Experimentally, Ba3Fe3Si2NbO14 (P321) has an ordered moment of 4.04 μB (for Fe, at 1.5 K, by neutron diffraction, on a powder). According to r2SCAN+rVV10, langasite Ba₃Fe₃Si₂NbO₁₄ (remark: not the ground state) has a largest local magnetic moment (spin contribution) of 3.864 Bohr magnetons.